AlAm3S6 [Cmc21] was studied in r²SCAN, where its atomic volume equals 24.1 Å3/atom. AcAuGa6 [P4/mmm] was studied in r²SCAN, where its atomic volume equals 20.3 Å3/atom. Ti<sub>3</sub>SbN [Cmcm] was studied in r²SCAN, where its atomic volume equals 14.8 Å3/atom. AuCoNa<sub>2</sub>O<sub>4</sub> [Amm2] was studied in r²SCAN+U, where its atomic volume equals 13.9 Å3/atom. Within r²SCAN, ZrTaSn [P4/nmm] is found to have an atomic volume of 21.1 Å3/atom. CdTl<sub>6</sub>F<sub>8</sub> [R-3] was studied in r²SCAN, where its atomic volume equals 21.3 Å3/atom. ZnSc<sub>2</sub>Si<sub>2</sub> [P4/mbm] was studied in r²SCAN, where its atomic volume equals 17.2 Å3/atom. Ba<sub>6</sub>Te<sub>5</sub> [C2/m] was studied in r²SCAN+rVV10, where its atomic volume equals 46.1 Å3/atom. HfNiRhGa [F-43m] was studied in r²SCAN, where its atomic volume equals 14.7 Å3/atom. MoCu<sub>2</sub>TlCl<sub>8</sub> [P-1] was studied in r²SCAN+U+rVV10, where its atomic volume equals 24.8 Å3/atom. Within r²SCAN+U, SnFeZnF<sub>6</sub> [C2] is found to have an atomic volume of 14.4 Å3/atom. Within r²SCAN+U, NiMoO<sub>4</sub>·H<sub>2</sub>O [C2/c] is found to have an atomic volume of 11.5 Å3/atom. Within r²SCAN+rVV10, cubic antiperovskite Sr<sub>3</sub>SiO is found to have an atomic volume of 25.2 Å3/atom. In the lab, Sr3SiO (Pnma) shows a volume of 25.54 Å³/atom (diffraction). YAuSnTe3 [P21/m] was studied in r²SCAN+rVV10, where its atomic volume equals 29.6 Å3/atom. Within r²SCAN, Y3Si5 [Fdd2] is found to have an atomic volume of 20.2 Å3/atom. ScIr2Al [P4/mmm] was studied in r²SCAN, where its atomic volume equals 15.0 Å3/atom. Within r²SCAN, GaNb<sub>6</sub>Sb [Pm-3] is found to have an atomic volume of 17.9 Å3/atom. SnEuF<sub>7</sub> [P2<sub>1</sub>/c] was studied in r²SCAN, where its atomic volume equals 15.2 Å3/atom. As measured, SnEuF7 (P21) has a volume of 15.08 Å³/atom (293 K, diffraction). AlSc<sub>2</sub>YN [P4/mmm] was studied in r²SCAN, where its atomic volume equals 18.6 Å3/atom. Within r²SCAN, Pt<sub>3</sub>La [R-3m] is found to have an atomic volume of 19.3 Å3/atom. As measured, Pt3La (Pm-3m) has a volume of 16.91 Å³/atom (diffraction). C14H16S4 [P-1] was studied in r²SCAN+rVV10, where its atomic volume equals 9.8 Å3/atom. Experimentally, C14H16S4 (P-1) has a volume of 10.52 Å³/atom (293 K, diffraction). Rb2LiScCl6 [Fm-3m] was studied in r²SCAN+rVV10, where its atomic volume equals 25.0 Å3/atom. Within r²SCAN+rVV10, Tl3Bi3US8 [R-3m] is found to have an atomic volume of 28.3 Å3/atom. Within r²SCAN, Zn<sub>9</sub>Mn<sub>3</sub>Zr [C2/m] is found to have an atomic volume of 14.9 Å3/atom.